tetragonal LaOCl (P4/nmm): theory against experiment

Lattice constant a
- experiment: 4.11 Å (PbFCl type)
- experiment: 4.113 Å (PbFCl type, X-ray diffraction)
- experiment: 4.109 Å (PbFCl type)
- calculated, DFT (PBE): 4.129 Å
- calculated, revPBE+D3: 4.101 Å
- calculated, r2SCAN+D4: 4.109 Å
- calculated, DFT (r2SCAN): 4.118 Å
- calculated, hybrid DFT (HSE06): 4.106 Å
- calculated, PBE0: 4.113 Å
- calculated, optB86b-vdW: 4.095 Å
- calculated, vdW-DF3-opt2: 4.09 Å
- calculated, DFT (LDA): 4.034 Å
- calculated, SCAN: 4.102 Å
- calculated, revTPSS: 4.113 Å
- calculated, vdW-DF-cx: 4.078 Å
- calculated, DFT (PBEsol): 4.072 Å
- calculated, HSE06+D3: 4.068 Å

Lattice constant c
- experiment: 6.883 Å (PbFCl type)
- experiment: 6.882 Å (298 K, X-ray powder diffraction)
- experiment: 6.88 Å (301 K, X-ray powder diffraction)
- experiment: 6.883 Å (293 K, diffraction)
- calculated, AM05: 6.89 Å
- calculated, hybrid DFT (HSE06): 6.946 Å
- calculated, DFT (LDA): 6.759 Å
- calculated, revPBE+D3: 6.879 Å
- calculated, rev-vdW-DF2: 6.902 Å
- calculated, optB88-vdW: 6.919 Å
- calculated, vdW-DF2: 7.099 Å
- calculated, DFT (r2SCAN): 6.947 Å
- calculated, PBE0: 6.94 Å
- calculated, r2SCAN0: 6.92 Å
- calculated, rVV10: 6.954 Å
- calculated, DFT (PBE): 6.986 Å
- calculated, DFT (PBEsol): 6.844 Å
- calculated, SCAN: 6.929 Å

Volume
- experiment: 19.46 Å³/atom (diffraction)
- calculated, BLYP: 20.92 Å³/atom
- calculated, rVV10: 19.9 Å³/atom
- calculated, PBEsol+SOC: 18.92 Å³/atom
- calculated, PBE0: 19.57 Å³/atom
- calculated, PW91: 19.94 Å³/atom
- calculated, PET-OMAD-S (machine-learned potential): 19.67 Å³/atom
- calculated, DFT (PBEsol): 18.92 Å³/atom
- calculated, hybrid DFT (HSE06): 19.59 Å³/atom
- calculated, PBE+D3: 19.29 Å³/atom
- calculated, r2SCAN+D4: 19.45 Å³/atom
- calculated, DFT (r2SCAN): 19.64 Å³/atom
- calculated, CHGNet 0.3.0+D3(BJ) (machine-learned potential): 19.17 Å³/atom
- calculated, DFT (LDA): 18.33 Å³/atom
- calculated, DFT (PBE): 19.85 Å³/atom

Density
- experiment: 5.41 g/cm³ (PbFCl type, X-ray density from lattice constants, X-ray diffraction)
- calculated, DFT (PBEsol): 5.56 g/cm³
- calculated, DFT (r2SCAN): 5.36 g/cm³
- calculated, r2SCAN+rVV10: 5.45 g/cm³
- calculated, r2SCAN+D4: 5.42 g/cm³
- calculated, optB86b-vdW: 5.47 g/cm³
- calculated, r2SCANh: 5.38 g/cm³
- calculated, DFT (PBE): 5.307 g/cm³
- calculated, vdW-DF3-opt2: 5.49 g/cm³
- calculated, hybrid DFT (HSE06): 5.38 g/cm³

Formation energy
- experiment: -243.9 kcal/mol, or -3.526 eV/atom (formation enthalpy, 298 K)
- experiment: -1018.8 kJ/mol, or -3.5197 eV/atom (formation enthalpy, tetragonal, 298 K)
- experiment: -1028 kJ/mol, or -3.551 eV/atom (formation enthalpy, powder, 298 K, oxide melt drop solution calorimetry)
- experiment: -1014 kJ/mol, or -3.502 eV/atom (formation enthalpy, powder, average of published experimental values)
- calculated, LAK: -3.563 eV/atom
- calculated, r2SCAN+D3: -3.572 eV/atom
- calculated, vdW-DF-cx: -3.353 eV/atom
- calculated, DFT (LDA): -3.477 eV/atom
- calculated, hybrid DFT (HSE06): -3.334 eV/atom
- calculated, DFT (PBEsol): -3.248 eV/atom
- calculated, vdW-DF2: -3.529 eV/atom
- calculated, DFT (PBE): -3.171 eV/atom
- calculated, DFT (r2SCAN): -3.511 eV/atom
- calculated, rev-vdW-DF2: -3.387 eV/atom
- calculated, PBE0: -3.369 eV/atom
- calculated, r2SCAN0: -3.6 eV/atom
- calculated, BLYP: -3.261 eV/atom
- calculated, r2SCAN+D4: -3.575 eV/atom